Calculations on omeiite (OsAs2) (Pnnm) with BEEF-vdW yield a mean atomic volume of 18 Å3/atom. As measured, it has a volume of 16.66 Å³/atom (298 K, diffraction).
Calculations on trippkeite (CuAs₂O₄) with HSE06+D3 yield a C33 of 176 GPa, a C44 of 19.2 GPa and a C66 of 31.4 GPa.
Calculations on alpha-W₂LuKO₈ with HSEsol (remark: without LO-TO splitting) yield a top zone-centre optical mode of 976 cm^-1.
With r²SCAN, we obtain for orthorhombic Mo₂BC (#63) a longitudinal sound speed of 8.30 km/s, a transverse sound velocity of 4.76 km/s and a T_Debye of 721 K. Experimentally, it has a Debye temperature of 529 K (orthorhombic, polycrystal, calorimetric, computed per mole of Mo atoms, not per all atoms).
Calculations on Ag2Mo2O7 (P-1) with HSEsol (remark: of the electrons alone, at long wavelengths) yield a refractive index of 2.16 and a linear birefringence of 0.166.
With optB86b-vdW, we obtain for cubic KI (#225) a rigidity modulus μ of the isotropic aggregate of 6.80 GPa, an orientation-averaged Young's modulus of 17.4 GPa, a Poisson's ratio of a randomly oriented polycrystal of 0.281, a C11 of 34.2 GPa, a C12 of 2.7 GPa and a C13 of 2.7 GPa. Measurements on it find a shear modulus of 5.96 GPa (NaCl structure, polycrystal, 298 K, Voigt-Reuss-Hill average of single-crystal constants, from single-crystal elastic constants), a Young's modulus of 14 GPa, a Poisson's ratio of 0.3, a C11 of 27.1 GPa (cubic, single crystal, 300 K) and a C12 of 4.3 GPa (cubic, single crystal, 298 K).
Calculations on columbite Nb₂MgO₆ with revPBE+D3 yield a unit-cell parameter a of 14.216 Å, a b lattice parameter of 5.733 Å and a lattice parameter c of 5.033 Å. When Nb2MgO6 (Pbcn) is measured, a = 14.188, b = 5.7, c = 5.033 Å (diffraction, on the paper's own axes).
Calculations on ThO2 (Fm-3m) with BLYP yield a C33 of 336 GPa, a C44 of 63.5 GPa and a C66 of 63.5 GPa. Experiment gives it a C44 of 79.7 GPa (fluorite, single crystal).
With GGA-PBE, we obtain for argyrodite Ag₈GeS₆ (remark: it relaxed far from the starting structure) a heat of formation of -0.1 eV/atom. Experiment gives it a formation enthalpy of -0.214 eV/atom (298 K, EMF).
With HSE, we obtain for α-Ta₅Si₃ (#140) a heat of formation of -0.7 eV/atom. Experimentally, Ta5Si3 (I4/mcm) has a formation enthalpy of -76 kcal/mol (298 K).
With HSE, we obtain for anatase TiO₂ a calculated E_g^dir of 4.03 eV. Measurements on it find a smallest direct gap of 3.5 eV (anatase).
Calculations on NaLuS2 (R-3m) with BLYP yield a heat of formation of -1.9 eV/atom.
Calculations on Ba2YCu3O7 (Pmmm) with r²SCAN+U yield a C33 of 163 GPa, a C44 of 54.6 GPa and a C66 of 95.1 GPa.
Calculations on cubic InZrPd₂ (#225) with HSE yield a unit-cell parameter a of 6.582 Å. When it is measured, a = 6.536 Å (polycrystal, powder XRD).
With r²SCAN+D4, we obtain for zinc-blende InP (F-43m) a calculated E_g^dir of 1.08 eV. Experiment gives it a band gap of 1.35 eV (300 K).
Calculations on La2MgTiO6 (P21/c) with revTPSS yield a unit-cell parameter a of 5.562 Å, a b lattice parameter of 5.583 Å, a lattice parameter c of 9.622 Å and a beta of 125.21 °. When it is measured, a = 5.564 Å (powder XRD, on the paper's own axes).
With BEEF-vdW, we obtain for monoclinic V₂CaO₆ (#12) a calculated E_g^dir of 2.79 eV.
Calculations on tetragonal VEuO₄ (#141) with PBE+D3 yield a heat of formation of -2.8 eV/atom.
With CAM-B3LYP, we obtain for orthorhombic Pb₃B₃O₁₀N (#62) (on the r2SCAN structure) a calculated E_g^dir of 7.46 eV.
With PBE+U, we obtain for HT-CoLiO₂ a mean atomic volume of 8 Å3/atom. Experiment gives CoLiO2 (R-3m) a volume of 8.06 Å³/atom (diffraction).
With MS2, we obtain for spinel-type K₂ZnC₄N₄ a mean atomic volume of 22 Å3/atom. In experiments on it, the volume is 22.41 Å³/atom (diffraction).
Calculations on half-Heusler SnCoTi with GGA-PBEsol yield a heat of formation of -0.4 eV/atom.
Calculations on Co3S4 (Fd-3m) with rev-vdW-DF2 yield a net magnetic moment μ of 0.0 μB per atom.
Calculations on orthorhombic GaNdO₃ (#62) with BLYP (remark: the highest of several in any direction) yield a zone-centre longitudinal optic mode frequency of 570 cm^-1.
Calculations on CsCl-type RuZr with r²SCAN yield a net magnetic moment μ of 0.0 μB per atom.
Calculations on hcp Cd (P63/mmc) with RPBE yield a C33 of 29.8 GPa, a C44 of 7.7 GPa and a C66 of 9.5 GPa. Measurements on it find a C33 of 49.9 GPa (hcp (Mg type), single crystal), a C44 of 19.8 GPa (hexagonal, single crystal, 298 K) and a C66 of 38 GPa (single crystal).
With BEEF-vdW, we obtain for α-IrV a mean atomic volume of 14 Å3/atom. In experiments on it, the volume is 13.67 Å³/atom (diffraction).
With vdW-DF-cx, we obtain for monoclinic SnTl₂S₃ (#12) a heat of formation of -0.4 eV/atom.
Calculations on epsilon-TeI₄ with optB88-vdW yield a unit-cell parameter a of 16.964 Å and a lattice parameter c of 11.810 Å. Experiment gives TeI4 (I41/amd) a = 16.12, c = 11.2 Å (tetragonal, X-ray diffraction).
With HSE06+D3, we obtain for cubic Al₂Ca₃Si₃O₁₂ (#230) a mean atomic volume of 10 Å3/atom. Measurements on it find a volume of 9.80 Å³/atom (293 K, diffraction).
Calculations on gamma-Ge₃N₄ (#227) with rev-vdW-DF2 yield a bulk modulus B of 219 GPa. In experiments on it, the bulk modulus is 296 GPa (γ).
With r²SCAN, we obtain for tetragonal Au₂Y (#139) a unit-cell parameter a of 3.728 Å and a lattice parameter c of 9.012 Å. As measured, it has a = 3.691, c = 8.959 Å (MoSi2 type).